Within LDA, MoN (space group P63/mmc) is found to have a density of electronic states g(E) within roughly 0.4 eV on either side of the Fermi level of 0.419 states/eV per atom.
When bulk SrCuSF (P4/nmm) is measured, the band gap is 3.1 eV. Within SG4, a SrCuSF(100) slab (space group P4/nmm) (d_slab = 13.6 Å) is found to have a calculated minimum direct band gap of 1.551 eV.
SrBiAs (space group Cmcm) was studied in MACE-MPA-0 (machine-learned potential), where its bulk modulus B equals 34 GPa.
Sc3CuZn2CdSi2 (space group Amm2) was studied in HSE06, where its calculated band gap Eg equals 0.00 eV.
Within rVV10+SOC, a RuFeSi(100) slab (space group Cmcm) (d_slab = 5.7 Å) is found to have a work function φ of 5.03 eV.
Within r²SCAN+D3(BJ)-ATM, a Mg2HfPt3(10-10) slab (space group P-3m1) (d_slab = 7.9 Å) is found to have a work function φ of 3.86 eV.
Within PBEsol, the (110) surface of CuPtSb (space group F-43m) (12.9 Å film) is found to have a surface energy of 1.00 J m-2.
Cr3Rh5 (space group Amm2) was studied in r2SCAN (remark: doubtful), where its net spin moment equals 0.87 Bohr magnetons per atom.
Hf10MoGe5 (space group C2/m) (two solute atoms near each other) was studied in HISS, where its density of electronic states g(E) within roughly 0.4 eV on either side of the Fermi level equals 0.423 states/eV per atom.
Within BEEF-vdW, CuIn4AlSe8 (space group P-42m) is found to have a bulk modulus B of 27 GPa.
Within GAM, a Ti3In2Se6(010) slab (space group C2/m) (d_slab = 16.0 Å) is found to have a work function φ of 4.12 eV.
MnFe3Se4 (space group P-42m) was studied in HSE06, where its maximum local spin moment equals 3.847 μB.
a SrBeAsH(11-20) slab (space group P3m1) (d_slab = 5.9 Å) was studied in r²SCAN+D3(BJ), where its surface energy equals 1.03 J m-2.
The (11-20) surface of Li2BaCaP2 (space group P-3m1) (4.4 Å film) was studied in PET-MAD-S 1.6+D3(BJ) (machine-learned potential), where its surface energy equals 0.90 J m-2.
Within HSE06, Re substituting for Mn in Sr3Mn2O7 (space group I4/mmm) (1 in 8) (remark: not the ground state; doubtful: the moment doesn't fit the electron count, so bands are partly filled on this k-mesh) is found to have a calculated gap between the highest occupied and lowest unoccupied levels of 0.000 eV, a net magnetic moment of the simulation cell (spin only) of 23.5 μB and a maximum local spin moment of 3.340 μB.
A neutral tin vacancy in Pt4Sn (space group C2/c) (cell size N_atoms = 30) was studied in r2SCAN, where its average displacement of first-nearest-neighbor atoms away from the defect site equals -0.059 Å and its maximum host-atom displacement equals 0.099 Å.
an Ag2ZnF5(010) slab (space group Cmcm) (d_slab = 10.8 Å) was studied in PBEsol, where its surface energy equals 0.15 J m-2.
CrAlF6 (space group R-3) was studied in optB88-vdW, where its maximum local spin moment equals 2.719 μB.
Within LDA, the (100) surface of IrCu (space group C2/m) (10.7 Å film) is found to have a density of electronic states g(E) within roughly 0.2 eV on either side of the Fermi level of 1.253 states/eV per atom.
Within r²SCAN+D3(BJ), In4PbGe3Te4 (space group Pm) is found to have a ρ of 5.881 g/cm³, a mean nearest-neighbour distance of 2.685 Å, a lattice constant a of 7.439 Å, a unit-cell parameter b of 4.281 Å, a unit-cell parameter c of 12.61 Å and an angle β between the conventional lattice vectors a and c of 101.4 degrees.
RhCuAg7 (space group Imm2) was studied in HSE06, where its calculated band gap Eg equals 0.00 eV.
Sr substituting for Ba in Ba4O3 (space group P-43m) (1 in 16) was studied in HSE06, where its calculated maximum gap around the Fermi energy equals 1.669 eV and its calculated gap between the highest occupied and lowest unoccupied levels equals 0.420 eV.
Within HISS, a RhNbO4(001) slab (space group P2/c) (d_slab = 5.1 Å) (remark: doubtful: it includes the strain energy of another functional's geometry) is found to have a surface energy of 1.50 J m-2.
Titanium at a substitutional site (site 3 of 3) in open-framework Si (Si24) (substitution level 1/36) was studied in r2SCAN, where its lattice constant a equals 3.839 Å, its unit-cell parameter b equals 10.79 Å, its unit-cell parameter c equals 12.78 Å, its mean distance between the dopant and its 4 nearest neighbours equals 2.495 Å and its per-atom volume change ΔV/V0 equals 1.586 %.
a PtCu2(110) slab (space group I41/amd) (d_slab = 7.8 Å) was studied in r2SCAN, where its work function φ equals 4.81 eV.
CdSnO3 (space group Pnma) was studied in HSE06, where its cell volume per atom equals 12.1 Å^3/atom.
Within HSE06, a Cu3BiSe4(010) slab (space group Pmn21) (d_slab = 13.7 Å) is found to have a work function φ of 5.10 eV.
A neutral arsenic self-interstitial in Al8P7As (space group Amm2) (32-atom cell, μi = μi(pure element)) was studied in MACE-MPA-0+D3(BJ) (machine-learned potential), where its E_f equals 3.41 eV.
As measured, In2S3 (β, I41/amd) has a band gap of 2.0 eV (direct). In2S3 (space group P-1) was studied in PBEsol+D3, where its calculated maximum gap around the Fermi energy equals 1.234 eV and its calculated gap between the highest occupied and lowest unoccupied levels equals 1.234 eV.
Measurements on V2O3 (R-3c) find a work function of 4.9 eV (photoemission spectroscopy). The (11-20) surface of corundum-type V2O3 (space group R-3c) (9.5 Å film) was studied in vdW-DF, where its work function φ equals 3.98 eV.
Within HSE06, the (100) surface of MgCdZn3Te5 (space group Imm2) (6.6 Å film) is found to have an E_vac − E_CBM of 3.35 eV.
Within HISS, a BeZn3Te4(100) slab (space group I-42m) (d_slab = 14.9 Å) is found to have a calculated minimum direct band gap of 2.040 eV.